Calculated properties

compound & space group & case & theory & result & measured \\
\hline
ordered Mg₀.₃₇₅Cd₀.₃₇₅Zn₀.₂₅Se & P4̄ & point defect In_Cd (site 2 of 2), 1/6 substitution & r²SCAN & cell parameter a 5.975 Å; c-axis lattice parameter 11.91 Å; ⟨d_NN⟩ (dopant site, 4-fold coordination) 2.727 Å; relative change in volume per atom 1.214 % & - \\
WRu₅ & - & (101̄0) thin film, t_film ≈ 8 Å, surface ∥ parent {11-20}_hex & GGA-PBEsol & cell parameter a 4.281 Å; length of lattice vector b 4.709 Å; mean nearest-neighbour (NN) spacing 2.619 Å; geometric thickness (center to center of the outermost atoms) 6.657 Å & - \\
rocksalt scandium monosulphide & - & - & r²SCAN & cell parameter a 5.208 Å & a = 5.192 Å (Guinier powder X-ray diffraction) \\
TiSn2PtSe8 & P2/m & - & r²SCAN+rVV10 & cell parameter a 6.538 Å; length of lattice vector b 3.744 Å; c-axis lattice parameter 11.81 Å & - \\
L12 titanium trialuminide & - & point defect Mo_Ti, 1/8 substitution & r²SCAN & cell parameter a 3.949 Å; ⟨d_NN⟩ (dopant site, 12-fold coordination) 2.787 Å; relative change in volume per atom -0.524 % & - \\
PdGa₅ & I4/mcm & point defect Ni_Pd, 1/4 substitution & r²SCAN & cell parameter a 6.390 Å; c-axis lattice parameter 9.844 Å; ⟨d_NN⟩ (dopant site, 10-fold coordination) 2.573 Å; relative change in volume per atom -1.895 % & - \\
ordered W₀.₇₅Mo₀.₂₅S₁.₂₅Te₀.₇₅ & P3m1 & - & rVV10 & cell parameter a 3.344 Å; c-axis lattice parameter 26.37 Å & - \\
C11b Cr2Al & I4/mmm & Ni substituting for Al, 11.1% Ni & r²SCAN & cell parameter a 2.926 Å; c-axis lattice parameter 8.574 Å; ⟨d_NN⟩ (dopant site, 14-fold coordination) 2.692 Å; relative change in volume per atom -0.932 % & - \\
CrNi7 & P4/mmm & - & GGA-PBEsol & cell parameter a 4.912 Å; c-axis lattice parameter 3.448 Å & - \\
dihafnium silicide & I4/mcm & point defect Pb_Hf, 1/16 substitution & r²SCAN & cell parameter a 6.587 Å; c-axis lattice parameter 5.181 Å; ⟨d_NN⟩ (dopant site, 15-fold coordination) 3.226 Å; relative change in volume per atom 1.056 % & - \\
Ga2Al2P3As & P3m1 & - & r²SCAN & cell parameter a 3.890 Å; c-axis lattice parameter 12.81 Å & - \\
MgCu₆Si₂ & P4/mmm & - & r²SCAN & cell parameter a 3.977 Å; c-axis lattice parameter 7.656 Å & - \\
MgHf3N & R-3m & - & r²SCAN & cell parameter a 6.290 Å; c-axis lattice parameter 7.678 Å; ρ 10.87 g/cm^3; mean nearest-neighbour (NN) spacing 2.405 Å; average distance between Mg and its 12 nearest neighbours 3.141 Å & - \\
ordered NbW₀.₅Mo₀.₅Se₄ & P6̄m2 & - & r²SCAN+D3(BJ) & cell parameter a 3.377 Å; c-axis lattice parameter 25.83 Å & - \\
CaPdAuGa₂ & P4/nmm & - & r²SCAN & cell parameter a 4.220 Å; c-axis lattice parameter 10.88 Å; ρ 8.275 g/cm^3; mean nearest-neighbour (NN) spacing 2.674 Å; shortest nearest-neighbor distance 2.502 Å & - \\
ordered Sn₀.₅Ge₀.₅Se₀.₂₅Te₀.₇₅ & R3m & - & GGA-PBEsol & cell parameter a 4.238 Å; c-axis lattice parameter 42.46 Å & - \\